DFT results

ε-iron monosilicide, temperature: 300 by Boltzmann equation in PET-OMat, on a structure that the potential relaxed and DFT didn't (remark: without scattering by electrons or spins) -> mean LTC at 300 K (phonon Boltzmann equation, machine-learned force field) 17.34 W m⁻¹ K⁻¹, lattice thermal conductivity along the most conductive direction at 300 K from the Boltzmann transport equation with a machine-learned potential 17.34 W m⁻¹ K⁻¹, LTC in the most thermally resistive direction at 300 K from the phonon Boltzmann equation with MLIP force constants 17.34 W m⁻¹ K⁻¹, κ$_L$ anisotropy (max/min) at 300 K from the phonon BTE with an ML potential 1.00, average isotopically pure lattice thermal conductivity at 300 K (BTE, machine-learning potential) 17.61 W m⁻¹ K⁻¹, phonon thermal conductivity along a at 300 K from the BTE with MLIP force constants 17.34 W m⁻¹ K⁻¹; vs measured: thermal conductivity 10.13 W/(m K) (293 K), thermal conductivity 10.1 W/(m K) (293 K)
Tm$_2$C$_2$Te in C2/c, temperature: 300 by Boltzmann equation in PET-OMat, on a structure that the potential relaxed and DFT didn't (remark: without scattering by electrons; metallic, and in good metals electrons carry most of the heat; the lattice part leaves out scattering by electrons, so may be too high) -> mean LTC at 300 K (phonon Boltzmann equation, machine-learned force field) 1.42 W m⁻¹ K⁻¹, lattice thermal conductivity along the most conductive direction at 300 K from the Boltzmann transport equation with a machine-learned potential 1.69 W m⁻¹ K⁻¹, LTC in the most thermally resistive direction at 300 K from the phonon Boltzmann equation with MLIP force constants 1.16 W m⁻¹ K⁻¹, κ$_L$ anisotropy (max/min) at 300 K from the phonon BTE with an ML potential 1.45, average isotopically pure lattice thermal conductivity at 300 K (BTE, machine-learning potential) 1.42 W m⁻¹ K⁻¹, phonon thermal conductivity along a at 300 K from the BTE with MLIP force constants 1.62 W m⁻¹ K⁻¹
CdSnSb$_2$ in I-42d, temperature: 300 by Boltzmann equation in PET-MAD, on a structure that the potential relaxed and DFT didn't -> mean LTC at 300 K (phonon Boltzmann equation, machine-learned force field) 7.25 W m⁻¹ K⁻¹, lattice thermal conductivity along the most conductive direction at 300 K from the Boltzmann transport equation with a machine-learned potential 7.46 W m⁻¹ K⁻¹, LTC in the most thermally resistive direction at 300 K from the phonon Boltzmann equation with MLIP force constants 7.15 W m⁻¹ K⁻¹, κ$_L$ anisotropy (max/min) at 300 K from the phonon BTE with an ML potential 1.04, average isotopically pure lattice thermal conductivity at 300 K (BTE, machine-learning potential) 7.33 W m⁻¹ K⁻¹, mean relative phonon linewidth at 300 K (BTE, machine-learning potential) 1.36 %
ordered Cd$_{0.5}$Zn$_{0.5}$S in I-42d, temperature: 300, grain: 20 by Boltzmann equation in PET-MAD, on a structure that the potential relaxed and DFT didn't -> mean LTC at 300 K (phonon Boltzmann equation, machine-learned force field) 9.47 W m⁻¹ K⁻¹, lattice thermal conductivity along the most conductive direction at 300 K from the Boltzmann transport equation with a machine-learned potential 9.90 W m⁻¹ K⁻¹, LTC in the most thermally resistive direction at 300 K from the phonon Boltzmann equation with MLIP force constants 8.60 W m⁻¹ K⁻¹, κ$_L$ anisotropy (max/min) at 300 K from the phonon BTE with an ML potential 1.15, average isotopically pure lattice thermal conductivity at 300 K (BTE, machine-learning potential) 9.89 W m⁻¹ K⁻¹, mean relative phonon linewidth at 300 K (BTE, machine-learning potential) 1.10 %
Li$_2$BeSiS$_4$ in Pc, temperature: 300 by Boltzmann equation in PET-MAD, on a structure that the potential relaxed and DFT didn't -> mean LTC at 300 K (phonon Boltzmann equation, machine-learned force field) 12.78 W m⁻¹ K⁻¹, lattice thermal conductivity along the most conductive direction at 300 K from the Boltzmann transport equation with a machine-learned potential 13.01 W m⁻¹ K⁻¹, LTC in the most thermally resistive direction at 300 K from the phonon Boltzmann equation with MLIP force constants 12.39 W m⁻¹ K⁻¹, κ$_L$ anisotropy (max/min) at 300 K from the phonon BTE with an ML potential 1.05, average isotopically pure lattice thermal conductivity at 300 K (BTE, machine-learning potential) 12.94 W m⁻¹ K⁻¹, mean relative phonon linewidth at 300 K (BTE, machine-learning potential) 0.87 %
CuInSiTe4 in I-4, temperature: 300 by Boltzmann equation in PET-MAD, on a structure that the potential relaxed and DFT didn't -> mean LTC at 300 K (phonon Boltzmann equation, machine-learned force field) 4.70 W m⁻¹ K⁻¹, lattice thermal conductivity along the most conductive direction at 300 K from the Boltzmann transport equation with a machine-learned potential 6.04 W m⁻¹ K⁻¹, LTC in the most thermally resistive direction at 300 K from the phonon Boltzmann equation with MLIP force constants 4.02 W m⁻¹ K⁻¹, κ$_L$ anisotropy (max/min) at 300 K from the phonon BTE with an ML potential 1.50, average isotopically pure lattice thermal conductivity at 300 K (BTE, machine-learning potential) 4.77 W m⁻¹ K⁻¹, mean relative phonon linewidth at 300 K (BTE, machine-learning potential) 1.14 %
Sr$_3$GeO in Pnma, temperature: 300 by Boltzmann equation in PET-MAD, on a structure that the potential relaxed and DFT didn't -> mean LTC at 300 K (phonon Boltzmann equation, machine-learned force field) 2.34 W m⁻¹ K⁻¹, lattice thermal conductivity along the most conductive direction at 300 K from the Boltzmann transport equation with a machine-learned potential 2.49 W m⁻¹ K⁻¹, LTC in the most thermally resistive direction at 300 K from the phonon Boltzmann equation with MLIP force constants 2.20 W m⁻¹ K⁻¹, κ$_L$ anisotropy (max/min) at 300 K from the phonon BTE with an ML potential 1.13, average isotopically pure lattice thermal conductivity at 300 K (BTE, machine-learning potential) 2.36 W m⁻¹ K⁻¹, mean relative phonon linewidth at 300 K (BTE, machine-learning potential) 2.29 %
Ca$_2$Hf$_7$O$_{16}$ in R-3, temperature: 300 by Boltzmann equation in PET-MAD, on a structure that the potential relaxed and DFT didn't -> mean LTC at 300 K (phonon Boltzmann equation, machine-learned force field) 5.52 W m⁻¹ K⁻¹, lattice thermal conductivity along the most conductive direction at 300 K from the Boltzmann transport equation with a machine-learned potential 5.70 W m⁻¹ K⁻¹, LTC in the most thermally resistive direction at 300 K from the phonon Boltzmann equation with MLIP force constants 5.18 W m⁻¹ K⁻¹, κ$_L$ anisotropy (max/min) at 300 K from the phonon BTE with an ML potential 1.10, average isotopically pure lattice thermal conductivity at 300 K (BTE, machine-learning potential) 5.53 W m⁻¹ K⁻¹, mean relative phonon linewidth at 300 K (BTE, machine-learning potential) 2.34 %
SnVO$_4$ in Cmmm, temperature: 300 by Boltzmann equation in PET-OMat, on a structure that the potential relaxed and DFT didn't (remark: without scattering by spins) -> mean LTC at 300 K (phonon Boltzmann equation, machine-learned force field) 21.82 W m⁻¹ K⁻¹, lattice thermal conductivity along the most conductive direction at 300 K from the Boltzmann transport equation with a machine-learned potential 25.12 W m⁻¹ K⁻¹, LTC in the most thermally resistive direction at 300 K from the phonon Boltzmann equation with MLIP force constants 17.84 W m⁻¹ K⁻¹, κ$_L$ anisotropy (max/min) at 300 K from the phonon BTE with an ML potential 1.41, average isotopically pure lattice thermal conductivity at 300 K (BTE, machine-learning potential) 22.24 W m⁻¹ K⁻¹, phonon thermal conductivity along a at 300 K from the BTE with MLIP force constants 22.51 W m⁻¹ K⁻¹
dimagnesium silicate (Mg$_2$SiO$_4$) in Pnma, temperature: 300, grain: 20 by Boltzmann equation in PET-OMat, on a structure that the potential relaxed and DFT didn't -> mean LTC at 300 K (phonon Boltzmann equation, machine-learned force field) 8.37 W m⁻¹ K⁻¹, lattice thermal conductivity along the most conductive direction at 300 K from the Boltzmann transport equation with a machine-learned potential 10.78 W m⁻¹ K⁻¹, LTC in the most thermally resistive direction at 300 K from the phonon Boltzmann equation with MLIP force constants 5.07 W m⁻¹ K⁻¹, κ$_L$ anisotropy (max/min) at 300 K from the phonon BTE with an ML potential 2.12, average isotopically pure lattice thermal conductivity at 300 K (BTE, machine-learning potential) 8.48 W m⁻¹ K⁻¹, mean relative phonon linewidth at 300 K (BTE, machine-learning potential) 1.50 %; vs measured: thermal conductivity 5.03 W/(m K) (forsterite, 293 K)
GaGe$_2$SbO$_8$ in Cmmm, temperature: 300 by Boltzmann equation in PET-MAD, on a structure that the potential relaxed and DFT didn't -> mean LTC at 300 K (phonon Boltzmann equation, machine-learned force field) 29.00 W m⁻¹ K⁻¹, lattice thermal conductivity along the most conductive direction at 300 K from the Boltzmann transport equation with a machine-learned potential 35.43 W m⁻¹ K⁻¹, LTC in the most thermally resistive direction at 300 K from the phonon Boltzmann equation with MLIP force constants 23.57 W m⁻¹ K⁻¹, κ$_L$ anisotropy (max/min) at 300 K from the phonon BTE with an ML potential 1.50, average isotopically pure lattice thermal conductivity at 300 K (BTE, machine-learning potential) 29.76 W m⁻¹ K⁻¹, mean relative phonon linewidth at 300 K (BTE, machine-learning potential) 0.94 %
EuGd$_2$Te$_4$ in Pnma, temperature: 300 by Boltzmann equation in PET-OMat, on a structure that the potential relaxed and DFT didn't (remark: without scattering by spins) -> mean LTC at 300 K (phonon Boltzmann equation, machine-learned force field) 0.59 W m⁻¹ K⁻¹, lattice thermal conductivity along the most conductive direction at 300 K from the Boltzmann transport equation with a machine-learned potential 0.91 W m⁻¹ K⁻¹, LTC in the most thermally resistive direction at 300 K from the phonon Boltzmann equation with MLIP force constants 0.32 W m⁻¹ K⁻¹, κ$_L$ anisotropy (max/min) at 300 K from the phonon BTE with an ML potential 2.84, average isotopically pure lattice thermal conductivity at 300 K (BTE, machine-learning potential) 0.59 W m⁻¹ K⁻¹, phonon thermal conductivity along a at 300 K from the BTE with MLIP force constants 0.32 W m⁻¹ K⁻¹
La$_2$InTe in Cmcm, temperature: 300 by Boltzmann equation in PET-MAD, on a structure that the potential relaxed and DFT didn't (remark: without scattering by electrons; metallic, and in good metals electrons carry most of the heat; the lattice part leaves out scattering by electrons, so may be too high) -> mean LTC at 300 K (phonon Boltzmann equation, machine-learned force field) 6.28 W m⁻¹ K⁻¹, lattice thermal conductivity along the most conductive direction at 300 K from the Boltzmann transport equation with a machine-learned potential 8.42 W m⁻¹ K⁻¹, LTC in the most thermally resistive direction at 300 K from the phonon Boltzmann equation with MLIP force constants 3.07 W m⁻¹ K⁻¹, κ$_L$ anisotropy (max/min) at 300 K from the phonon BTE with an ML potential 2.74, average isotopically pure lattice thermal conductivity at 300 K (BTE, machine-learning potential) 6.33 W m⁻¹ K⁻¹, phonon thermal conductivity along a at 300 K from the BTE with MLIP force constants 7.35 W m⁻¹ K⁻¹
grossite CA2, temperature: 300 by Boltzmann equation in PET-MAD, on a structure that the potential relaxed and DFT didn't -> mean LTC at 300 K (phonon Boltzmann equation, machine-learned force field) 8.46 W m⁻¹ K⁻¹, lattice thermal conductivity along the most conductive direction at 300 K from the Boltzmann transport equation with a machine-learned potential 11.32 W m⁻¹ K⁻¹, LTC in the most thermally resistive direction at 300 K from the phonon Boltzmann equation with MLIP force constants 5.93 W m⁻¹ K⁻¹, κ$_L$ anisotropy (max/min) at 300 K from the phonon BTE with an ML potential 1.91, average isotopically pure lattice thermal conductivity at 300 K (BTE, machine-learning potential) 8.49 W m⁻¹ K⁻¹, mean relative phonon linewidth at 300 K (BTE, machine-learning potential) 1.28 %
silver gallium diselenide (AgGaSe$_2$) in I-42d, temperature: 300, grain: 20 by Boltzmann equation in PET-MAD, on a structure that the potential relaxed and DFT didn't -> mean LTC at 300 K (phonon Boltzmann equation, machine-learned force field) 0.91 W m⁻¹ K⁻¹, lattice thermal conductivity along the most conductive direction at 300 K from the Boltzmann transport equation with a machine-learned potential 0.95 W m⁻¹ K⁻¹, LTC in the most thermally resistive direction at 300 K from the phonon Boltzmann equation with MLIP force constants 0.83 W m⁻¹ K⁻¹, κ$_L$ anisotropy (max/min) at 300 K from the phonon BTE with an ML potential 1.15, average isotopically pure lattice thermal conductivity at 300 K (BTE, machine-learning potential) 0.92 W m⁻¹ K⁻¹, mean relative phonon linewidth at 300 K (BTE, machine-learning potential) 4.37 %; vs measured: thermal conductivity 1 W/(m K) (295 K)
cadmium(II) oxide (CdO) in F-43m, temperature: 300 by Boltzmann equation in PET-MAD, on a structure that the potential relaxed and DFT didn't -> mean LTC at 300 K (phonon Boltzmann equation, machine-learned force field) 14.69 W m⁻¹ K⁻¹, lattice thermal conductivity along the most conductive direction at 300 K from the Boltzmann transport equation with a machine-learned potential 14.69 W m⁻¹ K⁻¹, LTC in the most thermally resistive direction at 300 K from the phonon Boltzmann equation with MLIP force constants 14.69 W m⁻¹ K⁻¹, κ$_L$ anisotropy (max/min) at 300 K from the phonon BTE with an ML potential 1.00, average isotopically pure lattice thermal conductivity at 300 K (BTE, machine-learning potential) 15.21 W m⁻¹ K⁻¹, mean relative phonon linewidth at 300 K (BTE, machine-learning potential) 1.27 %
Ag$_2$CdSiTe$_4$ in I-42m, temperature: 300 by Boltzmann equation in PET-MAD, on a structure that the potential relaxed and DFT didn't -> mean LTC at 300 K (phonon Boltzmann equation, machine-learned force field) 1.36 W m⁻¹ K⁻¹, lattice thermal conductivity along the most conductive direction at 300 K from the Boltzmann transport equation with a machine-learned potential 1.37 W m⁻¹ K⁻¹, LTC in the most thermally resistive direction at 300 K from the phonon Boltzmann equation with MLIP force constants 1.33 W m⁻¹ K⁻¹, κ$_L$ anisotropy (max/min) at 300 K from the phonon BTE with an ML potential 1.03, average isotopically pure lattice thermal conductivity at 300 K (BTE, machine-learning potential) 1.38 W m⁻¹ K⁻¹, mean relative phonon linewidth at 300 K (BTE, machine-learning potential) 3.80 %
zinc gallium oxide (ZnGa$_2$O$_4$) in Fd-3m, temperature: 300 by Boltzmann equation in PET-MAD, on a structure that the potential relaxed and DFT didn't -> mean LTC at 300 K (phonon Boltzmann equation, machine-learned force field) 21.06 W m⁻¹ K⁻¹, lattice thermal conductivity along the most conductive direction at 300 K from the Boltzmann transport equation with a machine-learned potential 21.06 W m⁻¹ K⁻¹, LTC in the most thermally resistive direction at 300 K from the phonon Boltzmann equation with MLIP force constants 21.06 W m⁻¹ K⁻¹, κ$_L$ anisotropy (max/min) at 300 K from the phonon BTE with an ML potential 1.00, average isotopically pure lattice thermal conductivity at 300 K (BTE, machine-learning potential) 21.51 W m⁻¹ K⁻¹, mean relative phonon linewidth at 300 K (BTE, machine-learning potential) 1.60 %; vs measured: thermal conductivity 22.1 W/(m K) (spinel, single crystal, 298 K)
lithium metaaluminate (LiAlO$_2$) in R-3m, temperature: 300 by Boltzmann equation in PET-OMat, on a structure that the potential relaxed and DFT didn't -> mean LTC at 300 K (phonon Boltzmann equation, machine-learned force field) 16.72 W m⁻¹ K⁻¹, lattice thermal conductivity along the most conductive direction at 300 K from the Boltzmann transport equation with a machine-learned potential 20.90 W m⁻¹ K⁻¹, LTC in the most thermally resistive direction at 300 K from the phonon Boltzmann equation with MLIP force constants 8.36 W m⁻¹ K⁻¹, κ$_L$ anisotropy (max/min) at 300 K from the phonon BTE with an ML potential 2.50, average isotopically pure lattice thermal conductivity at 300 K (BTE, machine-learning potential) 17.04 W m⁻¹ K⁻¹, mean relative phonon linewidth at 300 K (BTE, machine-learning potential) 2.15 %; vs measured: LiAlO2 (P41212): thermal conductivity 13.5 W/(m K) (300 K, experimental value quoted from Ortiz et al.)
Gd$_2$ZrO$_5$ in Cmcm, temperature: 300 by Boltzmann equation in PET-OMat, on a structure that the potential relaxed and DFT didn't (remark: without scattering by spins) -> mean LTC at 300 K (phonon Boltzmann equation, machine-learned force field) 7.49 W m⁻¹ K⁻¹, lattice thermal conductivity along the most conductive direction at 300 K from the Boltzmann transport equation with a machine-learned potential 9.08 W m⁻¹ K⁻¹, LTC in the most thermally resistive direction at 300 K from the phonon Boltzmann equation with MLIP force constants 5.23 W m⁻¹ K⁻¹, κ$_L$ anisotropy (max/min) at 300 K from the phonon BTE with an ML potential 1.74, average isotopically pure lattice thermal conductivity at 300 K (BTE, machine-learning potential) 7.53 W m⁻¹ K⁻¹, phonon thermal conductivity along a at 300 K from the BTE with MLIP force constants 9.08 W m⁻¹ K⁻¹
Ga$_2$BiP in I-42d, temperature: 300 by Boltzmann equation in PET-MAD, on a structure that the potential relaxed and DFT didn't -> mean LTC at 300 K (phonon Boltzmann equation, machine-learned force field) 10.77 W m⁻¹ K⁻¹, lattice thermal conductivity along the most conductive direction at 300 K from the Boltzmann transport equation with a machine-learned potential 11.61 W m⁻¹ K⁻¹, LTC in the most thermally resistive direction at 300 K from the phonon Boltzmann equation with MLIP force constants 9.08 W m⁻¹ K⁻¹, κ$_L$ anisotropy (max/min) at 300 K from the phonon BTE with an ML potential 1.28, average isotopically pure lattice thermal conductivity at 300 K (BTE, machine-learning potential) 10.88 W m⁻¹ K⁻¹, mean relative phonon linewidth at 300 K (BTE, machine-learning potential) 0.60 %
olivine-type dicalcium germanate, temperature: 300 by Boltzmann equation in PET-MAD, on a structure that the potential relaxed and DFT didn't -> mean LTC at 300 K (phonon Boltzmann equation, machine-learned force field) 6.72 W m⁻¹ K⁻¹, lattice thermal conductivity along the most conductive direction at 300 K from the Boltzmann transport equation with a machine-learned potential 8.08 W m⁻¹ K⁻¹, LTC in the most thermally resistive direction at 300 K from the phonon Boltzmann equation with MLIP force constants 4.80 W m⁻¹ K⁻¹, κ$_L$ anisotropy (max/min) at 300 K from the phonon BTE with an ML potential 1.68, average isotopically pure lattice thermal conductivity at 300 K (BTE, machine-learning potential) 6.80 W m⁻¹ K⁻¹, mean relative phonon linewidth at 300 K (BTE, machine-learning potential) 1.64 %; vs measured: Ca2GeO4 (cunyite, Pnma): thermal conductivity 0.03 W/(cm K) (298 K, Cr4+-doped laser crystal)
Zn2Ge2AsP3 in C2, temperature: 300 by Boltzmann equation in PET-MAD, on a structure that the potential relaxed and DFT didn't -> mean LTC at 300 K (phonon Boltzmann equation, machine-learned force field) 27.66 W m⁻¹ K⁻¹, lattice thermal conductivity along the most conductive direction at 300 K from the Boltzmann transport equation with a machine-learned potential 29.46 W m⁻¹ K⁻¹, LTC in the most thermally resistive direction at 300 K from the phonon Boltzmann equation with MLIP force constants 26.19 W m⁻¹ K⁻¹, κ$_L$ anisotropy (max/min) at 300 K from the phonon BTE with an ML potential 1.12, average isotopically pure lattice thermal conductivity at 300 K (BTE, machine-learning potential) 29.30 W m⁻¹ K⁻¹, mean relative phonon linewidth at 300 K (BTE, machine-learning potential) 0.80 %
NiV$_2$O$_5$ in Cmcm, temperature: 300 by Boltzmann equation in PET-OMat, on a structure that the potential relaxed and DFT didn't -> mean LTC at 300 K (phonon Boltzmann equation, machine-learned force field) 3.70 W m⁻¹ K⁻¹, lattice thermal conductivity along the most conductive direction at 300 K from the Boltzmann transport equation with a machine-learned potential 5.04 W m⁻¹ K⁻¹, LTC in the most thermally resistive direction at 300 K from the phonon Boltzmann equation with MLIP force constants 2.19 W m⁻¹ K⁻¹, κ$_L$ anisotropy (max/min) at 300 K from the phonon BTE with an ML potential 2.30, average isotopically pure lattice thermal conductivity at 300 K (BTE, machine-learning potential) 3.71 W m⁻¹ K⁻¹, mean relative phonon linewidth at 300 K (BTE, machine-learning potential) 3.84 %